MoNi₂Cu [P4/mmm] by PET-OMat-S (machine-learned potential) -> ΔHf -0.01 eV/atom
RhNi2Ag3 [P4/mmm] by PBEsol -> S-wave velocity of the polycrystalline material 2.303 km/s, elastic Debye temperature θD 319.8 K
CuPd [P3m1], in the unit cell of RhPd by WC -> theoretical band gap 0.00 eV; vs observed: unstrained CuPd (Pm-3m): band gap 0 eV (metallic, no gap)
monoclinic arsenic selenide by r2SCAN+D3(BJ) -> V/N 26.2 Å^3/atom; vs observed: volume 25.62 Å³/atom (diffraction)
BaSrTe₂ [R3̄m], +3% [112̄0] uniaxial strain, lateral dimensions fixed by HSE06 (remark: without LO-TO splitting) -> highest-frequency Γ mode without LO–TO splitting 128 1/cm
Bi₂OSe₂ [C2/m] by rVV10 -> ΔHf -0.66 eV/atom
TaW₂Mo₂ [I4/mmm] by r2SCAN+SOC -> theoretical band gap 0.00 eV
CoPt2Ni [P2/m] by HSE12 -> theoretical band gap 0.00 eV
Ta₂NbWC₂ [P3m1] by r²SCAN -> product of resistivity and electron mean free path along the c direction 13.64 10⁻¹⁶ Ω m²
CaIrRuSn₂ [I4̄m2] by LDA -> DOS near EF (about ±0.2 eV) 0.549 states/eV per atom
ScRhZnAu [Pmmm] by LDA (remark: doubtful: it includes the strain energy of another functional's geometry) -> ΔHf -0.65 eV/atom
Y₄Al₂O [I4/mmm] by PBEsol (remark: doubtful) -> e-ph resistivity at 300 K (I ∥ ab) 97.12 micro-ohm cm, c-axis resistivity due to electron-phonon scattering at 300 K 80.98 micro-ohm cm, electron-phonon interaction constant lambda 0.384, 300 K electron mean free path 4.081 nm